[PBEsol] Ge3C (P63mc), (10-10) surface, 12.5 Å film (remark: doubtful: the reference from which the result counts may be unsound): surface energy = 0.40 J/m2
[r²SCAN] HfO4V(110) surface (I41md), 4.7 Å slab: magnetic moment = 0.17 μB/atom
[PBEsol] FePd (P63/mmc), neutral palladium antisite on the iron site, calculated in a cell of 36 atoms: mean outward shift of the defect site's first shell of neighbours = 0.047 Å, largest shift of a host atom = 0.056 Å
[LDA] ordered NiGe0.5Si0.5(010) surface (Pmc21), 11.2 Å slab: density of states within about 0.2 eV of the Fermi level = 0.504 states/eV per atom
[WC] Ag2NiSn(100) surface (P4/nmm), 4.2 Å slab: work function = 4.31 eV
[PBEsol] AlAs3Ga2 (P3m1), germanium-for-arsenic substitution (next to 3 Al and 1 Ga), 1/12 substitution: lattice constant a = 4.021 Å, lattice constant c = 9.888 Å, mean distance from the doped site to its 4 nearest neighbours = 2.451 Å, change in volume per atom = 0.328 %
[PBE+D3] 3C-AlN(110) surface, 15.6 Å slab: ionization potential = 5.72 eV [experiment: AlN (P63mc): ionisation energy 9.5 eV (air-exposed epitaxial film, unchanged after sputter and anneal, synchrotron ARUPS)]
[r²SCAN] SnHfO4 (Cmmm), neutral Sn vacancy, 24-atom cell: net spin moment of the cell = 4 μB, largest spin moment on one atom = 0.690 μB
[GFN1-xTB (tight binding)] ordered CuI0.25Cl0.75 (P-43m): longitudinal speed of sound in a polycrystal = 4.146 km/s, transverse speed of sound in a polycrystal = 1.787 km/s, elastic Debye temperature = 211.7 K
[PBE] ordered Li0.5Na0.5AgO (C2/c): formation energy = -0.85 eV/atom
[vdW-DF-cx] GeSSe (P-3m1), neutral vacant selenium site, calculated in a cell of 54 atoms: density of states within about 0.4 eV of the Fermi level = 0.160 states/eV per atom
[r²SCAN+rVV10] ordered Sn0.5Ge0.5S2 (P2/m), sheet, 1-layer: electron affinity = 5.57 eV
[PBEsol] delta′-NbN (P63/mmc), (10-10) surface, 10.1 Å film: density of states within about 0.2 eV of the Fermi level = 0.387 states/eV per atom
[SevenNet-0 (machine-learned potential)] TaNbC2 (P-3m1), (10-10) surface, 16.2 Å film: surface energy = 2.08 J/m2
[PBEsol] CaPd2Si2 (I4/mmm): lattice constant a = 4.161 Å, lattice constant c = 9.853 Å, density = 6.017 g/cm³, mean distance to the nearest neighbour = 2.562 Å, shortest distance between two atoms = 2.378 Å [experiment: a = 4.22, c = 9.77 Å]
[rSCAN] CuAu-I ordered In0.5Ga0.5As (P-4m2), germanium-for-arsenic substitution, 1/16 substitution: calculated widest gap near the Fermi level = 0.384 eV, calculated gap between filled and empty levels = 0.000 eV [experiment: In0.5Ga0.5As (alloy): band gap 0.8 eV (polycrystal, 100 K, direct, n = 5e16 to 2.5e18 cm-3, photoconductivity)]